Computed values

crystal & space group & system & method & remark & calculated electronic band gap [eV] & observed \\
\hline
Ru$_2$Pd$_3$Pt$_3$ & C222 & - & HISS & - & 0.00 & - \\
Sc2GaF9 & P-3m1 & -3.6% uniaxial strain along [0001] & GGA-PBEsol & - & 6.54 & - \\
Zr$_3$Nb$_3$Ir$_2$ & Pmm2 & +3.38% shear strain between [100] and [001] & DFT-LDA & - & 0.00 & - \\
tetragonal perovskite potassium manganese fluoride & I4/mcm & - & r²SCAN & not the ground state & 2.49 & - \\
MgSc$_5$Ni$_3$Au$_3$ & Imm2 & - & HSE & - & 0.00 & - \\
CaZn$_2$Si$_2$ & I4/mmm & - & HSE & - & 0.00 & - \\
Ir$_3$Fe & Cmcm & -1% biaxial strain in the (001) plane & r²SCAN & - & 0.00 & - \\
Cd$_3$PCl$_3$ & Pm & - & GGA-PBEsol & - & 1.13 & Cd3PCl3 (phase not stated): optical gap = 2.7 eV (UV-visible absorption) \\
K$_2$SI$_3$Br$_3$ & Fmm2 & +2.4% biaxial strain in the (001) plane, other dimensions held & r²SCAN & - & 0.88 & - \\
Ba$_3$NiO$_4$ & R$\bar{3}$c & - & HLE16 & - & 0.87 & - \\
Ag$_3$PS$_4$ (silver thiophosphate) & Pmn2$_1$ & -1.2% uniaxial strain along [010] & GGA-PBEsol & - & 1.03 & unstrained Ag3PS4 (Pmn21): band gap = 2.43 eV (powder, diffuse reflectance) \\
UPb & I4$_1$/amd & - & PBEsol+SOC & - & 0.00 & - \\
Sr2ZrTaO6 & Fm-3m & -0.5% uniaxial strain along [110] & r²SCAN & - & 0.00 & - \\
B$_4$SbAs$_3$ & P$\bar{4}$3m & - & B1WC & - & 1.70 & - \\
La4Zr3TiBi2Sb2 & C2 & - & GGA-PBEsol & - & 0.00 & - \\
Si$_4$H$_{11}$NO$_2$Te & Pmn2$_1$ & - & TPSS & - & 3.07 & - \\
Ga4SnSb2Te & Fmm2 & I-42m order & HSE & - & 0.68 & - \\
Li2TiF6 & P42/mnm & - & r²SCAN & - & 5.05 & - \\
PbCd$_3$S$_4$ & Pm & +2.25% biaxial strain in the (001) plane, other dimensions held & HSE & - & 1.62 & - \\
FePt$_2$Mn & Pmmm & - & HSE & not the ground state; doubtful: it relaxed to a cell whose proportions differ from the given one's by over 8% & 0.00 & - \\
CdSnTe$_2$ & P4/mmm & - & WC & - & 0.00 & - \\
scheelite-type BaMoO4 & I41/a & -1.5% biaxial strain in the (001) plane & B3PW91 & - & 6.05 & BaMoO4 (I41/a): optical gap = 4.43 eV (at an unstated temperature, by optical absorption, on a single crystal) \\
SnSSe & Pccm & - & HSE06+D3(BJ) & - & 2.58 & SnSSe (alloy, P-3m1): band gap = 1.59 eV (nanostructure, diffuse reflectance) \\
Ag$_2$CdSiSTe$_3$ & P1 & P1 order with 67% unlike pairs & r²SCAN & - & 1.13 & - \\
MgZnPbCrO$_6$ & R3 & - & r²SCAN & - & 0.67 & - \\
K$_2$NiCl$_4$ & I4/mmm & - & HSE & - & 2.99 & - \\
NaF$_5$ & I4$_1$/amd & at 10 GPa & GW (G0W0@r2SCAN) & - & 2.11 & - \\
GaAl$_2$As$_3$ & P3m1 & +2.4% biaxial strain in the (0001) plane & HSE & - & 1.59 & - \\
Mn2AuCuN & P4/mmm & - & GGA-PBEsol & - & 0.00 & - \\
Na$_3$SbTe$_4$ & C2/m & on the lattice of Ag3SbTe4 & r2SCAN-L & - & 0.00 & - \\
Fe4CoIn2 & R-3m & - & SCAN+rVV10 & - & 0.00 & - \\
SrZnO$_2$ (strontium zinc oxide) & R$\bar{3}$m & +2% biaxial strain in the (10-10) plane, other dimensions held & HSE & - & 3.69 & SrZnO2 (Pnma): band gap = 3.95 eV (nanostructure, optical absorption edge) \\